First-principles data

PBE+D3(BJ) run on alpha-calcium fluoride finished: lowest optical phonon frequency at Γ (imaginary shown as negative) = 244.3 1/cm, average ε_∞ = 2.271, polarization-averaged long-wavelength refractive index = 1.507, refractive index difference n_e − n_o = 0.000; vs measured: electronic permittivity = 2.05 (fluorite, 300 K, FT-IR reflectivity and transmittance with Lorentz fit), refractive index = 1.43 (mean index); CaF2 (Fm-3m): size of the birefringence = 0.0025 (evaporated film, from columnar microstructure, optic axis normal to film)
DFT (PBEsol) run on cubic perovskite cesium zinc trifluoride finished: ν_VRH = 0.298, polycrystalline longitudinal sound velocity = 4.659 km/s, speed of sound (shear waves, polycrystal) = 2.498 km/s, Debye temperature from elastic constants = 337.9 K
PBE+D3(BJ) run on Cd3In (Immm), +0.8% uniaxial strain along [100] (remark: doubtful) finished: strain-induced change in total energy = 0.540 meV per atom
DFT (PBE) run on Mn2ZnAl (P4/mmm, no. 123), under +2.25% shear between [110] and [001] finished: calculated energy band gap = 0.0 eV
AM05 run on GaAlNAs (Pmm2, no. 25) finished: calculated energy band gap = 0.0 eV
PBE+D3(BJ) run on ordered GaSe0.25S0.75 (P3m1, no. 156), (0001)-plane biaxial strain: +2.4% finished: m_e* = 0.15 mₑ
DFT (r2SCAN) run on ZrTa2NbN4 (Cmmm, no. 65) finished: volumetric mass density = 11.37 g/cc, average nearest-neighbor distance ⟨d_NN⟩ = 2.216 Å, shortest bond length from N to its first coordination sphere = 2.208 Å, longest N bond length in the first coordination shell = 2.235 Å
DFT (PBEsol) run on CaZn3O4 (Fmm2, no. 42), atomic ordering with I-42m symmetry (remark: doubtful: it relaxed to a cell whose proportions differ from the given one's by over 8%) finished: calculated energy band gap = 1.5 eV
GFN1-xTB (tight binding) run on rhodium metal (Fm-3m, no. 225) finished: shear modulus (VRH average) = 83.51 GPa, Hill Young's modulus E_H = 218.9 GPa, elastic stiffness coefficient c11 = 295.7 GPa, elastic stiffness coefficient c12 = 140.9 GPa, elastic stiffness coefficient c44 = 87.86 GPa; vs measured: shear modulus = 153 GPa, Young's modulus = 372 GPa (fcc), C11 = 413 GPa (fcc, 300 K), C12 = 194 GPa (single crystal), C44 = 184.1 GPa (single crystal, 300 K)
HSE03 run on GaSbSeTe2, sheet (remark: doubtful) finished: valence band maximum below the vacuum level = 4.7 eV
MACE-MPA-0 (machine-learned potential) run on ScGaO3 (R-3, no. 148) finished: formation enthalpy = -2.8 eV/atom
PBE+D4 run on Hg3S2Se (C2, no. 5) finished: m_e* = 0.72 mₑ